formula & space group & theory & result & experiment \\
\hline
Er2CdS4 & Fd-3m & revTPSS & atomic volume 24.9 Å³ per atom & volume = 24.42 Å³/atom (diffraction) \\
NbPt3 & P21/m & HSE06+D3 & atomic volume 14.9 Å³ per atom & volume = 15.35 Å³/atom (diffraction) \\
Co3Al2Si3O12 garnet & - & vdW-DF3-opt2 & E_form -2.32 eV atom⁻¹ & - \\
Na2Mg(CO3)2 & R-3 & BEEF-vdW & bulk modulus K 61 GPa & bulk modulus = 71.1 GPa (single crystal, synchrotron single-crystal XRD in a diamond-anvil cell to 13.7 GPa) \\